Calculated properties

## Sr5Si3 (space group I4/mcm)
MS2 results
remark: doubtful: it includes the strain energy of another functional's geometry
formation energy: -0.39 eV/atom
measured: formation enthalpy = -350 kJ/mol, or -0.454 eV/atom (powder, 298 K, Knudsen effusion mass spectrometry and weight loss)

## TaTe2 (space group R-3m), -1.5% uniaxial strain parallel to [11-20]
PBE+D3(BJ) results
remark: without LO-TO splitting
highest zone-center phonon frequency: 222 cm-1